First-principles data

AgLa3S7Si [P6_3, #173], under biaxial strain of -0.5% in the (0001) plane | HSE06 hybrid DFT | calculated band gap: 2.96 eV
Cd3S2Se [P3m1, #156], under biaxial strain of -3% in the (10-10) plane | PBE+D3(BJ) | calculated band gap: 0.97 eV
Al2HfO6Pb [P-3m1, #164] | DFT (PBEsol) | calculated band gap: 1.23 eV
NbTi3Si2Ge2 [Pmmm], -2% uniaxial strain along [001] | DFT (PBEsol) | calculated band gap: 0.00 eV
Al5C3N [P6_3/mmc, #194], uniaxial [0001] strain of +2%, laterally clamped | PBE0@PBE | calculated band gap: 3.00 eV [measured: unstrained Al5C3N (alloy, P63/mmc): band gap 2.2 eV]
OZn [P6_3/mmc, #194] | HSE06@PBE | calculated band gap: 2.36 eV [measured: OZn (phase not stated): band gap 3.2 eV (near room temperature)]
Al3AsP2 [P3m1, #156] | HSE06@PBE | calculated band gap: 2.03 eV
FeH6MgSr [F-43m, #216] | DFT (PBE) | calculated band gap: 1.53 eV